First-principles data

- cubic ScRu3C (space group Pm-3m, cubic): r2SCAN enthalpy of formation -0.30 eV atom⁻¹
- orthorhombic ZnBe2MoN4 (space group Pmn21, orthorhombic): r2SCAN+rVV10 enthalpy of formation -0.74 eV atom⁻¹
- cubic Laves phase CuBe2: r2SCAN enthalpy of formation -0.15 eV atom⁻¹
- cubic Sc12Ru7 (space group Im-3, cubic), NSP calculation: r2SCAN enthalpy of formation -0.28 eV atom⁻¹
- monoclinic LaNF (space group C2/m, monoclinic): r2SCAN+rVV10 enthalpy of formation -2.66 eV atom⁻¹
- triclinic MoSI (space group P-1, triclinic): r2SCAN+rVV10 enthalpy of formation -0.59 eV atom⁻¹
- tetragonal Ac2O2(NO3)I (space group P4bm, tetragonal): r2SCAN+rVV10 enthalpy of formation -2.29 eV atom⁻¹
- cubic BPO4 (space group F-43m, cubic): r2SCAN enthalpy of formation -2.34 eV atom⁻¹
- trigonal Eu2GaSi3 (space group P-3m1, trigonal): r2SCAN enthalpy of formation -0.60 eV atom⁻¹
- monoclinic GaMoO3 (space group C2/m, monoclinic): r2SCAN+U enthalpy of formation -2.06 eV atom⁻¹
- trigonal Si2B11O10S7 (space group P-3, trigonal): r2SCAN enthalpy of formation -1.65 eV atom⁻¹
- rhombohedral V4C2N (space group R-3m, rhombohedral): r2SCAN enthalpy of formation -0.77 eV atom⁻¹
- tetragonal MnFe4SiB2 (space group I4/mcm, tetragonal): r2SCAN enthalpy of formation -0.28 eV atom⁻¹
- tetragonal CuBe2AlSe4 (space group I-4, tetragonal): r2SCANh enthalpy of formation -0.88 eV atom⁻¹
- monoclinic Pb2YbCl6 (space group P21/m, monoclinic), NSP calculation: r2SCAN enthalpy of formation -1.77 eV atom⁻¹
- rhombohedral NiCr3O6 (space group R3, rhombohedral): r2SCAN+U enthalpy of formation -2.03 eV atom⁻¹
- HfCo6Be6 (space group Immm): r2SCAN enthalpy of formation -0.09 eV atom⁻¹
- rhombohedral CsNdTe2 (space group R-3m, rhombohedral): r2SCAN+rVV10 enthalpy of formation -1.68 eV atom⁻¹
- trigonal HfZrO (space group P3m1, trigonal): r2SCAN enthalpy of formation -1.91 eV atom⁻¹
- rhombohedral Ni2InSbO6 (space group R3, rhombohedral): r2SCAN+U enthalpy of formation -1.58 eV atom⁻¹
- K2NaAlH6 (space group Fm-3m): r2SCAN enthalpy of formation -0.34 eV atom⁻¹
- orthorhombic K2FeP2 (space group Ibam, orthorhombic): r2SCAN enthalpy of formation -0.44 eV atom⁻¹
- cubic Fe2TaSi (space group Fm-3m, cubic): r2SCAN enthalpy of formation -0.29 eV atom⁻¹
- trigonal Zn3Al2Te6 (space group P31m, trigonal): HSEsol enthalpy of formation -0.55 eV atom⁻¹
- orthorhombic Li2Ge2Se5 (space group Cmc21, orthorhombic): r2SCAN enthalpy of formation -0.70 eV atom⁻¹
- Ge2RuI6 (space group P2/m): r2SCAN+rVV10 enthalpy of formation -0.23 eV atom⁻¹
- tetragonal CsLiCdSe2 (space group I-4m2, tetragonal): r2SCAN enthalpy of formation -1.25 eV atom⁻¹
- trigonal Nd2TeS2 (space group P-3m1, trigonal): PBE enthalpy of formation -1.88 eV atom⁻¹
- monoclinic Sc2Cu2Be15 (space group C2/m, monoclinic): PBE enthalpy of formation -0.17 eV atom⁻¹
- tetragonal MgGa2GeN4 (space group I-42m, tetragonal): r2SCAN enthalpy of formation -0.67 eV atom⁻¹
- tetragonal ZrTaIr2 (space group P4/mmm, tetragonal): PBE enthalpy of formation -0.67 eV atom⁻¹
- trigonal BiTeBr (space group P3m1, trigonal): r2SCAN enthalpy of formation -0.56 eV atom⁻¹ [experiment: formation enthalpy = -127.2 kJ/mol (298 K, from decomposition vapour pressure data)]